Computed values

fluorite-type Ga2Au
functional: PET-OMat-S (machine-learned potential)
longitudinal speed of sound in a polycrystal: 3.365 km/s
transverse speed of sound in a polycrystal: 1.397 km/s
elastic Debye temperature: 173.8 K
measured: Debye temperature = 196 K (fluorite)

HgZnS2 (space group P3m1), +2% uniaxial strain along [11-20]
functional: HSE06@PBE
theoretical smallest direct gap: 0.949 eV

HfNb2TiO8 (space group Cmm2), +3% biaxial strain in the (010) plane
functional: DFT-LDA
remark: doubtful
spin polarisation near the Fermi level: 20.66 %

B2 MoW, [111] axis strained by -4.5%, remaining dimensions unchanged
functional: EAM (force field)
lowest optical phonon at the zone centre (negative if imaginary): 198.9 cm⁻¹

ZrPbY2O6 (space group R32)
functional: GGA-PBEsol
volume: 15 Å³/atom

B2NP (space group Amm2), P = 2 GPa
functional: r²SCAN+D3(BJ)
remark: doubtful
hole mass (harmonic mean over directions): 0.447 m_e

GeSi4C5 (space group P3m1), on the lattice of SnSi4C5
functional: GGA-PBE
mean distance to the nearest neighbour: 1.951 Å
mean distance from the Ge site to its 4 nearest neighbours: 2.008 Å

TaSnS2Te2 (space group P-6m2)
functional: rev-vdW-DF2
formation energy: -0.3 eV/atom

NiIr2CoSi4 (space group Pm), P = 4 GPa
functional: GGA-PBE
lattice constant a: 5.282 Å
lattice constant b: 3.290 Å
lattice constant c: 6.053 Å
density: 9.699 g/cm³
mean distance to the nearest neighbour: 2.339 Å
shortest distance from Si to its first shell of neighbours: 2.302 Å

SnHfSSe3 (space group P3m1), (0001) plane strained biaxially by -1%
functional: PBE0
theoretical smallest direct gap: 2.759 eV

AlGaInAs3 (space group P3m1)
functional: GFN1-xTB (tight binding)
bulk modulus: 60 GPa

Al8CuNiIr2 (space group C222)
functional: SevenNet-0 (machine-learned potential)
formation energy: -0.6 eV/atom

V2K4O5 (space group C2/c)
functional: r2SCAN meta-GGA
largest spin moment on one atom: 1.650 μB

β-Si3N4 (space group P63/m), (0001) biaxial strain, ε_∥ = +2.25%, ε_⊥ = 0
functional: HSE06@PBE
theoretical smallest direct gap: 5.910 eV
measured: unstrained Si3N4 (cubic spinel, Fd-3m): band gap = 4.8 eV (powder, soft X-ray absorption and emission spectroscopy)

Al2CuNi (space group P4/mmm)
functional: GGA-PBE
lattice constant a: 2.928 Å
lattice constant c: 5.917 Å
density: 5.768 g/cm³
mean distance to the nearest neighbour: 2.526 Å
shortest distance from Al to its first shell of neighbours: 2.506 Å
longest distance from Al to its first shell of neighbours: 3.094 Å

PtNi (space group P-6m2), uniaxial strain ε = +2.4% along [0001]
functional: r2SCAN meta-GGA
remark: doubtful
energy relative to the unstrained cell: 6.801 meV/atom

HgBr (space group I4/mmm)
functional: GLLB-SC
theoretical band gap: 3.0 eV

Ga3InAs4 (space group Pm)
functional: GGA-PBEsol
energy relative to the Cm order with 42% unlike pairs: -2.410 meV/atom

NiCu5 (space group C2/m), +2% biaxial strain in the (001) plane
functional: r2SCAN meta-GGA
longest distance from Ni to its first shell of neighbours: 2.567 Å
strain normal to the (001) plane: -1.391 %

NbNaS3 (space group R3c)
functional: GGA-PBEsol
volume: 21 Å³/atom

Al2PAs (space group R3m)
functional: GFN1-xTB (tight binding)
elastic constant C44: 29.46 GPa

purple plague (Al2Au), P = 12 GPa
functional: PET-OMat-S (machine-learned potential)
volume: 17 Å³/atom
measured: Al2Au (Fm-3m) at ambient pressure: volume = 18.00 Å³/atom (diffraction)

CoZnPt2O4 (space group P2/m), (100) plane strained biaxially by -3%
functional: GGA-PBEsol
lattice constant a: 5.134 Å
lattice constant b: 2.741 Å
lattice constant c: 6.051 Å
density: 11.62 g/cm³
mean distance to the nearest neighbour: 1.899 Å
shortest distance from Co to its first shell of neighbours: 1.862 Å

TaTi3Si4 (space group Pmmm), +2.4% biaxial strain in the (100) plane
functional: DFT-LDA
density of states within about 0.2 eV of the Fermi level: 0.606 states/eV per atom
energy relative to the unstrained cell: 10.96 meV/atom
mean in-plane stress, positive in tension: 5.212 GPa